Calculated properties

ScAg2Al (Fm-3m) was studied in r2SCAN, where its volume equals 17.6 Å³ per atom. Experimentally, it has a volume of 17.68 Å³/atom (diffraction). Ca3 Mo1 O6 (No. 14) was studied in r2SCAN, where its volume equals 12.8 Å³ per atom. Al3 Hf2 Ru1 (No. 194) was studied in r2SCAN, where its volume equals 16.7 Å³ per atom. Tl2Hg3Se4 (C2/c) was studied in r2SCAN+rVV10, where its volume equals 27.9 Å³ per atom. Experiment gives it a volume of 27.26 Å³/atom (293 K, diffraction). Ag1 Cl6 Rb2 Tb1 (No. 225) was studied in r2SCAN+rVV10, where its volume equals 29.5 Å³ per atom. Within r2SCAN, ZrBe13 (Fm-3c) is found to have a volume of 8.9 Å³ per atom. Within r2SCAN, Pt2 Rb1 Se3 (No. 166) is found to have a volume of 27.2 Å³ per atom. Ti3GaO (Cmcm) was studied in r2SCAN+rVV10, where its volume equals 13.3 Å³ per atom.